According to PBEsol, a neutral O vacancy defect (site 3 of 4) in ScAgP2O7 (C2, monoclinic) (33-atom cell) has a calculated maximum bandgap in the neighbourhood of the Fermi energy of 3.060 eV and a calculated gap between the highest occupied and lowest unoccupied levels of 3.060 eV.

According to BLYP+D3(BJ), a Se-on-N substitution (next to 1 C) in CuC2N3 (Cmcm, orthorhombic) (1 in 24) (remark: doubtful) has a calculated maximum bandgap in the neighbourhood of the Fermi energy of 0.587 eV.

At the HSE06 level, YPb2SbO6 (C2/m, monoclinic) shows a calculated maximum bandgap in the neighbourhood of the Fermi energy of 3.359 eV and a calculated gap between the highest occupied and lowest unoccupied levels of 3.359 eV.

At the HSE12s level, a neutral Cd vacancy defect in BeCdSe2 (I-42d, tetragonal) (32-atom cell) shows a calculated maximum bandgap in the neighbourhood of the Fermi energy of 1.603 eV, a calculated gap between the highest occupied and lowest unoccupied levels of 0.593 eV, a net spin magnetisation per cell of 2 Bohr magnetons and a maximum local spin moment of 0.316 Bohr magnetons.

According to DD-RSH-CAM, ordered In0.25Ga0.75S (R3m, rhombohedral) has a calculated maximum bandgap in the neighbourhood of the Fermi energy of 2.539 eV and a calculated gap between the highest occupied and lowest unoccupied levels of 2.539 eV.

At the HSE06 level, a Se-on-S substitution (5-fold site) in BaLaAgS3 (Cmcm, orthorhombic) (1 in 18) shows a calculated maximum bandgap in the neighbourhood of the Fermi energy of 2.654 eV and a calculated gap between the highest occupied and lowest unoccupied levels of 2.654 eV.

At the HSE06 level, a neutral As-on-P antisite (next to 4 B) in AlB2P2As (P2_1, monoclinic) (48-atom cell) shows a calculated maximum bandgap in the neighbourhood of the Fermi energy of 0.938 eV and a calculated gap between the highest occupied and lowest unoccupied levels of 0.938 eV.

According to HSEsol, Ga8AsSb7 (P2) has a calculated maximum bandgap in the neighbourhood of the Fermi energy of 0.689 eV and a calculated gap between the highest occupied and lowest unoccupied levels of 0.689 eV.

According to HSE06, an I-on-Se substitution (next to 5 Ba and 1 Ca) in ordered Ba0.75Ca0.25Se (Cmmm, orthorhombic) (1 in 16) has a calculated maximum bandgap in the neighbourhood of the Fermi energy of 2.745 eV and a calculated gap between the highest occupied and lowest unoccupied levels of 0.000 eV.

At the HSE06 level, an As-on-Zn substitution in ilmenite-type ZnSnO3 (R-3, rhombohedral) (1 in 8) shows a calculated maximum bandgap in the neighbourhood of the Fermi energy of 2.262 eV and a calculated gap between the highest occupied and lowest unoccupied levels of 0.000 eV. As measured, undoped ZnSnO3 (R-3) has an optical gap of 3.7 eV (at an unstated temperature, by optical absorption).

At the TM level, a neutral Na vacancy defect in Na2H4AlO4Cl (P4/nmm, tetragonal) (48-atom cell) shows a calculated maximum bandgap in the neighbourhood of the Fermi energy of 4.554 eV and a calculated gap between the highest occupied and lowest unoccupied levels of 0.000 eV.

According to DSH, Fe substituting for Se in SrSeO3 (Pnma) (1 in 8) has a calculated maximum bandgap in the neighbourhood of the Fermi energy of 3.760 eV, a calculated gap between the highest occupied and lowest unoccupied levels of 3.760 eV, a net spin magnetisation per cell of 4 Bohr magnetons and a maximum local spin moment of 3.730 Bohr magnetons.

At the r²SCAN level, Se substituting for Te in KMgTlSiTe4 (I222) (1 in 16) shows a calculated maximum bandgap in the neighbourhood of the Fermi energy of 1.946 eV and a calculated gap between the highest occupied and lowest unoccupied levels of 1.946 eV.

According to r2SCAN+D3(BJ), a Se-on-Te substitution in RhTe6Br3 (R-3c, rhombohedral) (8.33% Se) has a calculated maximum bandgap in the neighbourhood of the Fermi energy of 1.306 eV and a calculated gap between the highest occupied and lowest unoccupied levels of 1.306 eV.

At the HSE06+D3(BJ) level, the neutral Se self-interstitial in Ga6Se5S (P3m1, trigonal) (36-atom cell) shows a calculated maximum bandgap in the neighbourhood of the Fermi energy of 1.923 eV and a calculated gap between the highest occupied and lowest unoccupied levels of 1.923 eV.

According to HSE06, a Ga-on-Mg substitution in MgGeAs2 (I-42d, tetragonal) (1 in 8) has a calculated maximum bandgap in the neighbourhood of the Fermi energy of 0.945 eV and a calculated gap between the highest occupied and lowest unoccupied levels of 0.000 eV.